First-principles data

Crystal & Space group & Method & Remark & Result & experiment \\
\hline
Mo₆SnPt & Pm-3 & DFT (PBEsol) & - & enthalpy of formation -0.07 eV atom⁻¹ & - \\
Au₂PdInSb & P3m1 & r2SCAN meta-GGA & - & c-axis resistivity–mean free path product 17.48 10⁻¹⁶ Ω m² & - \\
NaO & P-6m2 & MACE-MPA-0 (machine-learned potential) & - & average volume per atom 13.8 Å3/atom & NaO (P-62m): volume = 12.48 Å³/atom (diffraction) \\
CdGeO₃ & R-3c & BEEF-vdW & - & enthalpy of formation -1.35 eV atom⁻¹ & - \\
Pt₄SiGe₃ & Pm & AM05 & doubtful: it includes the strain energy of another functional's geometry & E_mix (ref. PtSi and PtGe, both Pnma) 4.229 meV atom⁻¹ & - \\
Cs₃LaY₂S₆ & Cm & DFT (PBEsol) & doubtful & hole effective mass m_h* harmonically averaged over directions 0.794 m_e & - \\
WTi2VC4 & R3m & r2SCAN meta-GGA & - & average volume per atom 9.9 Å3/atom & - \\
CuHg₂InSe₄ & I-4 & SevenNet-0 (machine-learned potential) & - & minimum optical phonon frequency ω_min at the Γ point (imaginary modes negative) 25.05 1/cm & - \\